DFT results

LaMg₇ (P4/mmm, tetragonal) by PBEsol => V/N 24.6 Å³/atom
HfVCN (P4/mmm, tetragonal), +1% isotropic strain within the (001) plane by MACE-MPA-0 (machine-learned potential) => V/N 10.9 Å³/atom
BaCuGaP2 (I-4m2) by TPSS => V/N 20.5 Å³/atom
Cd₂SeTe (P3m1, trigonal), -1.6% isotropic strain within the (0001) plane by PET-OMat-S (machine-learned potential) => V/N 32.4 Å³/atom
Zn2SbTaAs4 (Pmm2) by PBEsol => V/N 24.7 Å³/atom
hafnium titanate (I4̄m2, tetragonal) by MACE-MPA-0+D3(BJ) (machine-learned potential) => V/N 12.8 Å³/atom
MnSe2O6 (P21/c), +3% uniaxial strain along [001] by r²SCAN => V/N 14.0 Å³/atom
AlGa₆Sb₇ (Imm2, orthorhombic), P = 3 GPa by PBEsol => V/N 27.2 Å³/atom
AlGaN₂ (P3m1, trigonal) by PET-MAD-S 1.6+D3(BJ) (machine-learned potential) => V/N 10.8 Å³/atom
cubic indium arsenide (F4̄3m, cubic), uniaxial strain ε = +2% along [001] by GFN1-xTB (tight binding) => V/N 28.2 Å³/atom; vs expt.: unstrained InAs (F-43m): volume 27.79 Å³/atom (diffraction)
LaCsSi₄ (Pmmm, orthorhombic) by PBEsol => V/N 27.1 Å³/atom
BeGa (P-6m2), at 8 GPa by PBE+D3(BJ) => V/N 11.8 Å³/atom
lead zirconate (Amm2, orthorhombic) by SevenNet-0 (machine-learned potential) => V/N 15.2 Å³/atom; vs expt.: volume 14.36 Å³/atom (diffraction)
Zn5Ga (P-6m2), -1.5% uniaxial strain along [1-100] by PBEsol => V/N 14.8 Å³/atom
GdAg3Si2 (P6/mmm) by PBEsol => V/N 18.3 Å³/atom
wurtzite InN (P63mc) by GFN1-xTB (tight binding) => V/N 17.4 Å³/atom; vs expt.: volume 15.39 Å³/atom (diffraction)
Cd₃Mg₂S₄Te (I4̄m2, tetragonal) by PBEsol => V/N 25.5 Å³/atom
PbFe2ZrO6 (R3) by SevenNet-l3i5 (machine-learned potential) => V/N 12.6 Å³/atom
Zr2FeSe2S2 (Cm), -1% biaxial strain in the (001) plane by SevenNet-l3i5+D3(BJ) (machine-learned potential) => V/N 19.6 Å³/atom
GaAlP2 (P-4m2) by MACE-MPA-0 (machine-learned potential) => V/N 20.8 Å³/atom
bcc iron (Im3̄m, cubic) by PET-OMat-S (machine-learned potential) => V/N 11.4 Å³/atom; vs expt.: volume 11.77 Å³/atom (300 K, diffraction)
NaYGe2O6 (P4/mmm), at 4 GPa by PBEsol => V/N 10.3 Å³/atom
Cu3In2AlO6 (C2/m), +4.5% biaxial strain in the (010) plane by MACE-MPA-0 (machine-learned potential) => V/N 13.7 Å³/atom
pyrochlore Lu2Ti2O7 (Fd-3m), at 2 GPa by PBEsol => V/N 11.2 Å³/atom
face-centered cubic aluminum by AM05 => V/N 16.1 Å³/atom; vs expt.: volume 16.60 Å³/atom (diffraction)
BVGe2 (R3m) by PBE (remark: not the ground state) => V/N 17.5 Å³/atom
orthorhombic tridymite (SiO2) (C2221) by PBE+D3(BJ) => V/N 14.3 Å³/atom; vs expt.: volume 15.08 Å³/atom (diffraction)
rock-salt AgBr (Fm-3m) by PBE => V/N 24.9 Å³/atom; vs expt.: volume 24.04 Å³/atom (diffraction)
Nb2AsP (Imm2), +1% uniaxial strain along [001] by SevenNet-0 (machine-learned potential) => V/N 17.2 Å³/atom
NiMnF₄ (Cmmm, orthorhombic) by PBEsol => V/N 11.8 Å³/atom
cubic lithium niobate by BLYP => V/N 12.7 Å³/atom; vs expt.: LiNbO3 (R3c): volume 10.62 Å³/atom (300 K, diffraction)
trigonal Se (P3121) by LDA (remark: doubtful: it relaxed to a cell whose proportions differ from the given one's by over 8%) => V/N 24.0 Å³/atom; vs expt.: volume 26.10 Å³/atom (diffraction)